First-principles data

[r2SCAN] AuCa2Sr2 in #12, Sr-site Y, 1/12 substitution (remark: doubtful: the cells may differ in a second way, such as a distortion that only some of them made, so their differences needn't come from the stated change): lattice parameter a = 8.398 Å, b lattice parameter = 13.73 Å, c lattice constant = 8.011 Å, average distance from the impurity site to its closest neighbour = 2.885 Å, relative change in mean atomic volume = -1.263 %
[LDA] Pb7Se4Te3 in #8, neutral Te interstitial, 42-atom supercell, elemental reference states (remark: doubtful: it includes the strain energy of another functional's geometry): formation energy = 1.09 eV
[optB88-vdW] Hf8Al in I4/mmm, (001) surface, 4.3 Å film: work function φ = 3.39 eV
[sX-LDA] Al2Mg2S3Te2 in #164, sheet, 1 layer thick: conduction band minimum below the vacuum level = 3.02 eV
[rVV10] NbS2 in Cmcm: atomic volume = 19.7 A^3/atom
[MACE-MPA-0 (machine-learned potential)] AsCrPd in #62: formation enthalpy = -0.18 eV/atom
[PBEsol] MgCd2ZnTe4 in R3m, P substituting for Te (next to 1 Cd and 3 Zn), 1 in 16: theoretical widest band gap in the vicinity of the Fermi level = 0.971 eV, theoretical energy of the lowest unoccupied state relative to the highest occupied state = 0.000 eV
[SOGGA] Co4Ni5 in #139, (100) facet, slab thickness = 3.7 Å (remark: doubtful: it includes the strain energy of another functional's geometry): surface energy σ = 2.91 J/m²
[PBEsol] BC3Hf4 in #221, neutral vacant Hf site (next to 6 C), 32-atom supercell, elemental reference states: formation energy = 10.03 eV
[r2SCAN] α-vanadium pentoxide, vanadium-site Mn, 1/8 substitution: theoretical widest band gap in the vicinity of the Fermi level = 0.889 eV, theoretical energy of the lowest unoccupied state relative to the highest occupied state = 0.831 eV; vs measured: undoped V2O5 (layered bulk V2O5, Pmmn): optical gap = 2.35 eV (optical measurement from earlier literature)
[rev-vdW-DF2] C4Nb2TaW in #160, (11-20) facet, slab thickness = 4.7 Å: work function φ = 4.57 eV
[PBEsol] BaPd2Ag4 in I4/mmm, (100) surface, 7.0 Å film: work function φ = 3.93 eV
[HISS] Mg2SSe in I-42d, (110) surface, 12.3 Å film: theoretical smallest valence-to-conduction band gap at the same k-point = 4.404 eV
[HSEsol] TlCdSbCl6 in P312, (11-20) surface, 3.4 Å film: E_vac − E_VBM = 7.27 eV
[PET-OMAD-S (machine-learned potential)] Ta3NbP4 in Cm: vt (polycrystal) = 3.134 km/s, ΘD (elastic) = 419.9 K
[PET-OMat-S (machine-learned potential)] CaLa4MgS4Se2 in #6: shear modulus (VRH average) = 33.26 GPa, polycrystalline Young's modulus (Hill) = 85.30 GPa, frequency of the highest optical mode at Γ in the computed cell = 272.1 cm^-1, ΔH_mix relative to CaMgLa4S6 (P2/m) and CaMgLa4Se6 (P2/m) = 13.20 meV per atom, ν (Hill average) = 0.282, polycrystalline longitudinal elastic wave velocity vl = 4.672 km/s
[vdW-DF-cx] Ta2AlC MAX phase in P63/mmc, Ag substituting for Ta, 1 in 16 (remark: doubtful: it includes the strain energy of another functional's geometry): substitution energy = 3.26 eV
[DD-r²SCANH] F4Fr2Ni in #139: theoretical band gap = 8.50 eV
[r2SCAN] Bi3Hg4K in #123: DOS within ~0.4 eV of EF = 0.363 states/eV per atom
[MEAM (force field)] Ag2Cu3 in #123: atomic volume = 13.8 A^3/atom
[r2SCAN] RuTiV2 in #216: formation enthalpy = -0.31 eV/atom
[PBEsol] Mg2Si in Fm-3m, Ni substituting for Mg, 1 in 16 (remark: doubtful): net spin magnetic moment per cell = 0.288 Bohr magnetons, highest spin moment of any atom = 0.097 Bohr magnetons
[r2SCAN] CoHfNiSi3 in #160, Ni-site Al, 1/4 substitution: substitution energy = 1.11 eV
[r2SCAN] β-CoHO2, (10-10) facet, slab thickness = 5.8 Å: surface energy σ = 2.81 J/m²